{"formula": "In", "sg": "I4/mmm", "xc": "r2SCAN", "bulk modulus K [GPa]": 44, "experiment": "bulk modulus = 41.1 GPa (300 K)"}
{"formula": "beta-GaSe", "sg": "P6_3/mmc", "xc": "HSE06@PBE", "calculated band gap E_g [eV]": 1.60, "experiment": "band gap = 2.01 eV (295 K, photoluminescence peak)"}